Simulation summary

When the (11-20) facet of NiAs-type SnPt in P6₃/mmc, No. 194 (6.2 Å slab) is calculated with GGA-PBEsol, the mean density of states in a window of roughly ±0.2 eV centred on EF is 0.416 states/eV per atom.

We ran GGA-PBEsol on a neutral arsenic monovacancy in monoclinic ordered NiP₀.₅As₀.₅ in C2/m, No. 12 (32-atom supercell, elemental reference states) and found that its energy of formation is 1.00 eV.

We ran GGA-PBEsol on GeSi9 in I-4m2 and found that its bulk modulus B0 is 91 GPa.

When the (101) facet of tetragonal GaHf₂ in I4/mcm, No. 140 (6.2 Å slab) is calculated with GGA-PBE, the nearest-neighbor distance averaged over all atoms is 2.771 Å, the slab thickness between the outermost nuclei is 4.520 Å and the minimum atomic pair distance r_min is 2.715 Å.

When the (100) surface of Ga3Al2As5 in Imm2 (6.1 Å film) is calculated with PBE0@PBE, the ionisation energy is 5.89 eV.

When monoclinic MoSe₂ in Cm, No. 8 is calculated with GFN1-xTB (tight binding), the cell volume per atom is 20.2 Å³ per atom.

We ran MACE-MPA-0 (machine-learned potential) on zinc at the palladium position in tetragonal PdIrGe in P4/nmm, No. 129 (sublattice concentration 1/8) and found that its substitution energy is -0.27 eV.

When the (11-20) surface of MgGeN2 in P3m1 (8.0 Å film) is calculated with PBE+D3(BJ), the ionisation energy is 4.98 eV.

We ran DFT-LDA on a neutral nitrogen monovacancy (next to 2 B) in monoclinic AlB₂N₃ in Cm, No. 8 (30-atom supercell, elemental reference states) (remark: doubtful: it includes the strain energy of another functional's geometry) and found that its energy of formation is 6.13 eV.

We ran HSE on the (11-20) surface of Al2NP in R3m (8.7 Å film) and found that its E_vac − E_CBM is 3.97 eV.

We ran GGA-PBEsol on orthorhombic Sn₂Pt₃PdTi₄Si₂ in Cmm2, No. 35 and found that its directionally averaged hole effective mass (harmonic mean) is 0.802 m_0 and its ΔE_mix vs. P-43m Ti₄PdPt₃Sn₄ and P-43m Ti₄PdPt₃Si₄ is 21.44 meV atom⁻¹.

We ran GGA-PBEsol on a (111)-oriented slab of Ag₃Mg (ca. 9 Å thick, outermost silver exchanged for lithium) and found that its E_vac − EF is 3.95 eV.

We ran revPBE+D3 on monoclinic HgCdMg₂I₈ in Pm, No. 6 and found that its ΔE_mix vs. P21/m MgHgI₄ and P21/m MgCdI₄ is 0.118 meV atom⁻¹.

We ran PET-OMat-S (machine-learned potential) on a neutral Si interstitial in Si in P-3m1 (36-atom cell, from the pure elements) and found that its energy of formation is 3.10 eV.

When the (001) facet of orthorhombic WCoP in Pnma, No. 62 (10.0 Å slab) is calculated with revPBE (remark: doubtful: it includes the strain energy of another functional's geometry), the E_surf is 2.37 J m⁻².

When phosphorus at the selenium position in rock salt PbSe (sublattice concentration 1/16) is calculated with GGA-PBEsol, the substitution energy is 1.79 eV.

We ran HSE06@PBE on a (100)-oriented slab of BaHCl (ca. 9 Å thick, outermost barium exchanged for calcium) and found that its ionisation energy is 6.69 eV.

We ran GGA-PBE on the (11-20) facet of rhombohedral ordered Cd₀.₅Zn₀.₅O in R3m, No. 160 (3.4 Å slab) and found that its calculated band gap is 1.59 eV.

We ran DFT-LDA on a sheet of GeBi2Te4 in R3m (1 layer) (remark: doubtful) and found that its ionisation energy is 5.45 eV.

When a neutral silicon monovacancy in cubic PtHfSi in F-43m, No. 216 (cell size N_atoms = 24) is calculated with rSCAN, the calculated widest band gap in the vicinity of the Fermi level is 0.704 eV and the calculated highest occupied to lowest unoccupied eigenvalue gap is 0.000 eV.

When hexagonal MgTlCl₃ in P6₃/mmc, No. 194 is calculated with DFT-LDA (remark: doubtful: it includes the strain energy of another functional's geometry), the ΔEf is -1.63 eV/atom.

We ran PBE+D3 on Ba5CdO6 in Pmmm and found that its cell volume per atom is 19.9 Å³ per atom.

When cubic Zn₃CaF₈ in Pm-3m, No. 221 is calculated with HSE06@PBE, the calculated band gap is 6.09 eV.

When a sheet of VTaTe4 in P2/m (1 layer) is calculated with PBE+D3(BJ), the nearest-neighbor distance averaged over all atoms is 2.726 Å, the thickness between the outermost atoms is 3.625 Å, the unit cell dimension a is 3.598 Å and the length of lattice vector b is 6.266 Å.

We ran DFT-LDA on a 2D sheet of rhombohedral GeSb₂Se₄ in R3m, No. 160 (thickness 1 layer) (remark: doubtful) and found that its E_vac − E_CBM is 5.68 eV.

We ran GGA-PBE on the (110) surface of AlSb in Cmcm (16.7 Å film) and found that its E_vac − EF is 4.64 eV. In experiments on AlSb (F-43m), the work function is 4.86 eV ((110) face).

We ran DFT-LDA on the (110) facet of tetragonal NiPtGeSi in P4mm, No. 99 (7.0 Å slab) (remark: doubtful: it includes the strain energy of another functional's geometry) and found that its E_surf is 1.18 J m⁻².

We ran GGA-PBEsol on monoclinic ordered Zn₀.₅Cd₀.₅Te in Pm, No. 6 and found that its cell volume per atom is 31.0 Å³ per atom.

When a 2D sheet of monoclinic ordered W₀.₅Mo₀.₅O₃ in Pm, No. 6 (thickness 1 layer) is calculated with GGA-PBE (remark: doubtful: it includes the strain energy of another functional's geometry), the ΔEf is -2.03 eV/atom.

When a neutral bismuth monovacancy in orthorhombic Sr₄Au₄AsPBi₂ in Imm2, No. 44 (cell size N_atoms = 24) is calculated with GGA-PBEsol, the mean outward displacement of first-shell atoms from the defect site is -0.994 Å and the largest displacement of a host atom is 1.007 Å.

When trigonal Al₂InP₃ in P3m1, No. 156 is calculated with GFN1-xTB (tight binding), the cell volume per atom is 23.1 Å³ per atom.

We ran optB88-vdW on lead at the lithium position in tetragonal AgLiF₂ in I-42d, No. 122 (sublattice concentration 1/8) and found that its calculated widest band gap in the vicinity of the Fermi level is 1.510 eV and its calculated highest occupied to lowest unoccupied eigenvalue gap is 0.000 eV.